DFT results

We ran HSE06@PBE on InGaAl2O6 [R3, No. 146] (+3% [11-20] uniaxial strain, lateral dimensions fixed) and found that its theoretical E_g^dir is 4.515 eV.
When Fe3CoPdAu [Amm2] (on the lattice of Fe3CoPdNi) is calculated with GGA-PBE, the theoretical E_gap is 0.00 eV.
We ran LDA (VWN) on LiCuBi [F-43m, No. 216] and found that its average DOS within approximately ±0.2 eV of the Fermi level is 0.447 states/eV per atom and its average v_F is 7.439 10⁵ m/s.
When TiCrSe2 [P-3m1, No. 164] is calculated with GGA-PBE (remark: doubtful), the maximum spin magnetic moment on a single atom is 3.430 μ_B.
We ran PET-MAD-S 1.6+D3(BJ) (machine-learned potential) on In3GaN4 [Pm] and found that its cell volume per atom is 14.3 Å³/atom.
When ScBiAl2O6 [R3, No. 146] is calculated with GGA-PBE, the static dielectric constant is 28.7.
When W3ReS4Se4 [P3m1, No. 156] is calculated with rev-vdW-DF2, the enthalpy of formation is -0.63 eV atom⁻¹.
We ran r²SCAN on TiSiN2O [P21, No. 4] (+4.5% biaxial strain parallel to (001)) and found that its maximum first-shell Si–neighbour separation r_max is 1.766 Å and its strain perpendicular to the (001) plane is -4.520 %.
When Pb3Hg2S3Se2 [R3m] is calculated with GGA-PBE, the theoretical density is 8.212 g/cc, the mean nearest-neighbor separation is 2.924 Å, the lattice parameter a is 4.193 Å, the unit-cell edge length c is 50.87 Å and the mean bond length between the Hg site and its 6 nearest neighbours is 2.868 Å.
We ran PBE+D3(BJ) on trigonal Se [P3121] and found that its ΔE relative to P3221 is 0.00 meV/atom.
When CrMn3Ge4 [R3, No. 146] (uniaxial [0001] strain of -3.6%) is calculated with GGA-PBEsol, the average DOS within approximately ±0.2 eV of the Fermi level is 0.711 states/eV per atom, the spin polarization near E_F is 10.59 % and the maximum spin magnetic moment on a single atom is 1.961 μ_B.
We ran MACE-MPA-0 (machine-learned potential) on AgZr2 [Fd-3m, No. 227] and found that its enthalpy of formation is 0.03 eV atom⁻¹.
We ran WC on V2PAsS6 [Cm, No. 8] and found that its net magnetic moment μ is 0.40 μB per atom.
When Ti2CN [Pmmn, No. 59] (uniaxial [010] strain of +0.8%) is calculated with r²SCAN, the maximum first-shell N–neighbour separation r_max is 2.160 Å and the average Poisson strain is -0.146 %.
We ran GGA-PBE on CsCl-type NiAl (uniaxial [001] strain of +3.6%) (remark: without LO-TO splitting) and found that its ω_max(Γ) is 289 cm⁻¹.
We ran GGA-PBEsol on Mg3CdF8 [Cmmm, No. 65] (uniaxial [100] strain of +3%) (remark: doubtful) and found that its harmonic average of the effective mass of holes over crystal directions is 1.576 m_e.
When Li2NbSbO6 [R3, No. 146] is calculated with PW91 (remark: doubtful: it includes the strain energy of another functional's geometry), the enthalpy of formation is -2.11 eV atom⁻¹.
When LaGdO3 [P3m1, No. 156] is calculated with HSE03, the net magnetic moment μ is 1.40 μB per atom.
When In2GaNAs2 [P3m1, No. 156] (P = 4.5 GPa) is calculated with GGA-PBE, the cell volume per atom is 21.8 Å³/atom.
We ran rSCAN on YN [P63/mmc, No. 194] and found that its cell volume per atom is 17.1 Å³/atom. In experiments on YN (Fm-3m), the volume is 14.50 Å³/atom (diffraction).
When B20 CoSi (-4.5% biaxial strain parallel to (001)) is calculated with WC, the strain-induced change in total energy is 64.43 meV/atom.
We ran GGA-PBEsol on fcc Y and found that its elastic stiffness constant C44 is 35.17 GPa.
We ran r²SCAN+D3(BJ) on B2NP [Cmm2, No. 35] and found that its cell volume per atom is 12.9 Å³/atom.
We ran GGA-PBE on CsCl-type CoFe and found that its net magnetic moment μ is 2.24 μB per atom. Experiment gives CoFe (Pm-3m) a saturation moment per atom of 2.35 μB (CsCl type (B2), atomically ordered).